Calculated properties

GGA-PBEsol predicts that ScPt$_2$In (Fm-3m) has a lowest optical phonon at the zone centre (negative if imaginary) of 65.64 cm⁻¹.
PET-MAD-S 1.6 (machine-learned potential) gives LaZn$_2$GaGe (Imm2) a lowest optical phonon at the zone centre (negative if imaginary) of 40.10 cm⁻¹.
r²SCAN gives Hf$_4$PtCu (P4/mmm) a lowest optical phonon at the zone centre (negative if imaginary) of 57.92 cm⁻¹.
r²SCAN gives rutile stannic oxide (+3% biaxial (100) strain at constant perpendicular cell length) a lowest optical phonon at the zone centre (negative if imaginary) of 145.9 cm⁻¹.
HSE predicts that W$_2$Rh (Fd-3m) (in the Cr$_2$Rh lattice) has a lowest optical phonon at the zone centre (negative if imaginary) of -26.87 cm⁻¹.
r²SCAN gives stannite CZGSe (I-42m) ([100] axis strained uniaxially by -3.6%) a lowest optical phonon at the zone centre (negative if imaginary) of 61.80 cm⁻¹.
GGA-PBEsol gives Mg$_2$AlNbO$_6$ (Fm-3m) a lowest optical phonon at the zone centre (negative if imaginary) of -309.1 cm⁻¹.
DFT-LDA predicts that Sr2TeBr2 (R-3m) (+2.25% uniaxial strain along [0001], other dimensions held) has a lowest optical phonon at the zone centre (negative if imaginary) of 54.57 cm⁻¹.
PET-OMAD-S+D3(BJ) (machine-learned potential) gives AlSe (aluminum monoselenide) (R-3m) a lowest optical phonon at the zone centre (negative if imaginary) of 35.55 cm⁻¹, a mean lattice thermal conductivity at 300 K of 9.910 W/(m K), a lattice thermal conductivity across the c axis at 300 K of 13.72 W/(m K), a lattice thermal conductivity along the c axis at 300 K of 2.285 W/(m K) and a mean lattice thermal conductivity at 300 K with a single isotope of each element of 10.37 W/(m K).
DFT-LDA predicts that Pb$_2$CaS$_3$ (P-3m1) has a lowest optical phonon at the zone centre (negative if imaginary) of 50.76 cm⁻¹.
SOGGA predicts that LiSrAs (P4/nmm) has a lowest optical phonon at the zone centre (negative if imaginary) of 91.94 cm⁻¹.
MACE-MPA-0 (machine-learned potential) gives Ba$_2$Tl$_2$O$_5$ (Ima2) a lowest optical phonon at the zone centre (negative if imaginary) of 54.70 cm⁻¹.
r²SCAN gives InAl3As3Bi (P3m1) a lowest optical phonon at the zone centre (negative if imaginary) of 35.76 cm⁻¹, a mean lattice thermal conductivity at 300 K of 17.69 W/(m K), a lattice thermal conductivity across the c axis at 300 K of 21.59 W/(m K), a lattice thermal conductivity along the c axis at 300 K of 9.888 W/(m K) and a mean lattice thermal conductivity at 300 K with a single isotope of each element of 17.70 W/(m K).
r²SCAN gives Hg2Mg4SeTe5 (P3m1) (+1.6% uniaxial strain along [11-20], other dimensions held) a lowest optical phonon at the zone centre (negative if imaginary) of 16.10 cm⁻¹.
r²SCAN predicts that LaTi$_2$GaC (P4/mmm) has a lowest optical phonon at the zone centre (negative if imaginary) of -129.2 cm⁻¹.
DFT-LDA gives K2NiF4-type Rb2MgF4 (I4/mmm) (+3% uniaxial strain along [100]) a lowest optical phonon at the zone centre (negative if imaginary) of 85.13 cm⁻¹.
r²SCAN gives CdPbF$_6$ (R-3) (+3% biaxial (0001) strain at constant perpendicular cell length) a lowest optical phonon at the zone centre (negative if imaginary) of 91.75 cm⁻¹.
r²SCAN gives ZnCN2 (I-42d) (at 6 GPa) a lowest optical phonon at the zone centre (negative if imaginary) of 49.12 cm⁻¹.
r²SCAN predicts that BaSrHgAs$_2$ (Cmc2$_1$) (in the BaSrHgP$_2$ lattice) has a lowest optical phonon at the zone centre (negative if imaginary) of 50.64 cm⁻¹.
GGA-PBEsol gives In$_3$AlP$_2$As$_2$ (P3m1) ([1-100] axis strained uniaxially by -3%) a lowest optical phonon at the zone centre (negative if imaginary) of 34.42 cm⁻¹.
r²SCAN gives Li$_3$Cl$_2$At (Imm2) ((001) plane strained biaxially by +1.2%) a lowest optical phonon at the zone centre (negative if imaginary) of 62.34 cm⁻¹, a mean electronic relative permittivity of 2.907 and a long-wavelength refractive index (mean over directions) of 1.705.
GGA-PBEsol predicts that Sr2AgZn (Amm2) has a lowest optical phonon at the zone centre (negative if imaginary) of 87.52 cm⁻¹, an electron-phonon coupling constant λ of 0.231 and an electrons' mean free path at 300 K of 10.95 nm.
GGA-PBEsol gives Cu2InGaO4 (P2/m) a lowest optical phonon at the zone centre (negative if imaginary) of 49.13 cm⁻¹.
GGA-PBEsol gives TiTa$_2$Nb$_3$ (P4/mmm) ([110] axis strained uniaxially by +1.5%) a lowest optical phonon at the zone centre (negative if imaginary) of 50.55 cm⁻¹.
PET-OMAD-S (machine-learned potential) gives Y$_2$Pt$_3$PdSi$_2$ (P3m1) a lowest optical phonon at the zone centre (negative if imaginary) of 68.99 cm⁻¹.
DFT-LDA gives Pd$_2$InF$_8$ (C2/m) a lowest optical phonon at the zone centre (negative if imaginary) of 33.58 cm⁻¹.
DFT-LDA gives Cd3Hg2SeTe4 (I-4m2) a lowest optical phonon at the zone centre (negative if imaginary) of 16.23 cm⁻¹.
DFT-LDA gives SiN$_2$ (Pa-3) a lowest optical phonon at the zone centre (negative if imaginary) of 408.4 cm⁻¹.
r2SCAN+D3(BJ) gives Si$_2$Sb$_2$TeSe$_5$ (P1) (at a pressure of 2 GPa) a lowest optical phonon at the zone centre (negative if imaginary) of 42.69 cm⁻¹.
As measured, Hg3Te2Cl2 (I213) has a refractive index of 2.68 (at 700 nm, measured dispersion). r2SCAN+D3(BJ) gives Hg$_3$Te$_2$Cl$_2$ (I2$_1$3) a lowest optical phonon at the zone centre (negative if imaginary) of 11.17 cm⁻¹, a mean electronic relative permittivity of 6.704, a long-wavelength refractive index (mean over directions) of 2.589 and a birefringence (extraordinary less ordinary index) of 0.000.
HISS gives Rb$_2$ZnF$_6$ (Fm-3m) (remark: doubtful: the run may have ended in a false, metastable or unconverged electronic or spin state) a lowest optical phonon at the zone centre (negative if imaginary) of -1387 cm⁻¹.
r²SCAN predicts that NaBC (P6$_3$/mmc) ((0001) plane strained biaxially by +1.5%) has a lowest optical phonon at the zone centre (negative if imaginary) of 160.4 cm⁻¹, a mean electronic relative permittivity of 7.915 and a long-wavelength refractive index (mean over directions) of 2.813.